## In3AlSb2P2 (No. 38)
r²SCANh results
calculated E_gap: 0.67 eV

## KBe2BO3H2 (No. 155)
HSE06@PBE results
calculated E_gap: 5.99 eV

## Ni8Ge3Si (No. 25)
WC results
calculated E_gap: 0.00 eV

## AlGaZnO4 (Imma)
HSE06@PBE results
calculated E_gap: 5.02 eV

## ZrSi2C3 (No. 186)
DFT (PBEsol) results
calculated E_gap: 0.58 eV

## Pb4SSeTe2 (No. 160), (0001) biaxial strain, ε = +3%
rVV10 results
remark: doubtful: the gap is so narrow that the bands may be crossed or inverted
calculated E_gap: 0.09 eV

## MnCuZnAl (No. 99), P = 8 GPa
DFT-LDA results
calculated E_gap: 0.00 eV

## monoclinic HfO2 (No. 14), (001) biaxial strain, ε = +2%
DFT (PBEsol) results
calculated E_gap: 3.81 eV
experiment: unstrained HfO2 (monoclinic, P21/c): band gap = 5.8 eV

## CoGe (F-43m)
PW91 results
calculated E_gap: 0.00 eV
experiment: CoGe (P213): band gap = 0 eV (metallic, no gap)

## In3GaAl2P6 (No. 156), applied [11-20]–[0001] shear of +1.12%
HSE06@PBE results
calculated E_gap: 1.61 eV

## CdInAlO4 (No. 160), uniaxial strain ∥ [11-20]: +2%, transverse dimensions constant
PBEsol+D3 results
calculated E_gap: 0.91 eV

## orthorhombic CaCl2 (Pnnm), -1% biaxial strain in the (100) plane
HSE06 hybrid DFT results
calculated E_gap: 7.00 eV
experiment: unstrained CaCl2 (Pnnm): band gap = 10.5 eV (single crystal, XPS and quantum yield)

## Sc2InYN4 (No. 10)
rev-vdW-DF2 results
calculated E_gap: 0.77 eV

## In2GaAlS6 (No. 146)
DFT (PBEsol) results
calculated E_gap: 0.91 eV

## Se5S (No. 1), uniaxial strain ∥ [001]: -1%
GW (G₀W₀@PBE) results
calculated E_gap: 1.76 eV

## WMo3Se4Te4 (No. 156)
r2SCAN meta-GGA results
calculated E_gap: 0.52 eV